- TcRh (R-3m): DFT (PBEsol) phonon-limited resistivity at 300 K 11 μΩ cm
- TaSiAs (P4/nmm): r2SCAN meta-GGA phonon-limited resistivity at 300 K 43 μΩ cm; vs measured: TaSiAs (P4/nmm): resistivity = 154 μΩ cm (nanostructure, 255 nm, 300 K, four-terminal resistance)
- ZrVSi (P4/nmm): DFT (PBEsol) phonon-limited resistivity at 300 K 20 μΩ cm
- CsIr2As2 (I4/mmm): r2SCAN meta-GGA phonon-limited resistivity at 300 K 28 μΩ cm
- VSiB (Cmcm): r2SCAN meta-GGA phonon-limited resistivity at 300 K 13 μΩ cm
- Hf3AlB4 (P-6m2): r2SCAN meta-GGA phonon-limited resistivity at 300 K 19 μΩ cm
- CaNiCuP2 (I-4m2): r2SCAN meta-GGA phonon-limited resistivity at 300 K 14 μΩ cm
- LiPdBi (F-43m): DFT (PBEsol) phonon-limited resistivity at 300 K 14 μΩ cm
- LaCuSb2 (P4/nmm): DFT (PBEsol) phonon-limited resistivity at 300 K 28 μΩ cm
- YCuSi (P63/mmc): r2SCAN meta-GGA phonon-limited resistivity at 300 K 46 μΩ cm
- CaMg2Ga2 (I4/mmm): DFT (PBEsol) phonon-limited resistivity at 300 K 17 μΩ cm
- Sc2PCl2 (P-3m1): r2SCAN meta-GGA phonon-limited resistivity at 300 K 27 μΩ cm
- Pd2B (Pnnm): DFT (PBEsol) phonon-limited resistivity at 300 K 11 μΩ cm
- AcOsN2 (P4/mmm): DFT (PBEsol) phonon-limited resistivity at 300 K 9 μΩ cm
- ThSi2-type BaGe2 (I41/amd): DFT (PBEsol) phonon-limited resistivity at 300 K 108 μΩ cm
- RhPdBe2 (P4/mmm): r2SCAN meta-GGA phonon-limited resistivity at 300 K 5 μΩ cm